AgBr$_3$ (space group R$\bar{3}$m) by GFN1-xTB (tight binding) → volume 31.5 A^3/atom
Fr$_2$WOCl$_5$ (space group I4mm) by r²SCAN → lowest zone-center optical phonon frequency (negative if imaginary) 26.31 cm⁻¹
BaIrRhC2 (space group I-4m2) by r²SCAN (remark: doubtful) → c-axis resistivity–mean free path product 26.21 10⁻¹⁶ Ω m²
RbCsZn$_2$AsP (space group C2/m) by GGA-PBEsol → longitudinal acoustic velocity (polycrystalline average) 3.892 km/s, v$_t$ (polycrystal) 2.326 km/s, θ$_D$^el 253.7 K
Ca$_2$FeO$_3$ (space group P$\bar{3}$m1) by HSE → lattice parameter a 3.301 Å, lattice parameter c 7.859 Å, mass density 4.121 g cm⁻³, average nearest-neighbor distance 2.290 Å
BNbO$_4$ (space group I4$_1$/amd) by r²SCAN → volume 8.9 A^3/atom; vs measured: volume = 8.81 Å³/atom (diffraction)
Ga$_2$NP (space group R3m), -3% biaxial strain in the (0001) plane by HISS → strain energy 23.42 meV per atom, average of the two in-plane principal stresses (tension taken as positive) -8.909 GPa
Bi$_3$S$_3$O$_2$ (space group I4/mmm), +2.4% biaxial strain in the (001) plane by HSE06+D3(BJ) → volume 20.4 A^3/atom; vs measured: unstrained Bi3S3O2 (I4/mmm): volume = 20.31 Å³/atom (diffraction)
La$_2$Rh$_3$Pt (space group R$\bar{3}$m) by r²SCAN → volume 19.0 A^3/atom
Ge$_2$Si$_5$C (space group Amm2) by r²SCAN → volume 18.2 A^3/atom
beta-BaHfP$_2$O$_8$ by r²SCAN+D3(BJ)-ATM → formation energy -3.12 eV atom⁻¹
Ga$_5$N$_2$P$_3$ (space group R3m) by vdW-DF-cx (remark: doubtful: it includes the strain energy of another functional's geometry) → formation energy -0.26 eV atom⁻¹